Simulation summary

r²SCAN predicts that ZrNi2Sn (space group P63/mmc) has a V/N of 16 A^3/atom. Experiment gives ZrNi2Sn (Fm-3m) a volume of 15.45 Å³/atom (diffraction).

r2SCAN+SOC gives ordered Mg0.5Zn0.5SiSbAs (space group C2) a V/N of 25 A^3/atom.

LDA gives Mg2Zn3SSe4 (space group P1) a V/N of 23 A^3/atom.

r²SCAN gives Ba2AgO4 (space group Fmmm) a V/N of 16 A^3/atom.

GFN1-xTB (tight binding) predicts that B2PN (space group Amm2) has a V/N of 12 A^3/atom.

GGA-PBEsol gives CaAgBi (space group Cmc21) a V/N of 26 A^3/atom.

PET-OMat-S (machine-learned potential) predicts that Pb2SnS3 (space group Imm2) has a V/N of 27 A^3/atom.

GAM predicts that Co4Pt4Ni (space group I4/mmm) has a V/N of 13 A^3/atom.

r2SCAN+D3(BJ) predicts that RuRh2Ga3 (space group P4/mmm) has a V/N of 13 A^3/atom.

HSE gives Ag3PtAu4Al8 (space group P1) a V/N of 17 A^3/atom.

GGA-PBEsol predicts that Nb2WCo4Cu (space group Pmmm) has a V/N of 13 A^3/atom.

rev-vdW-DF2 gives Sb2H8IBr (space group P4mm) a V/N of 16 A^3/atom.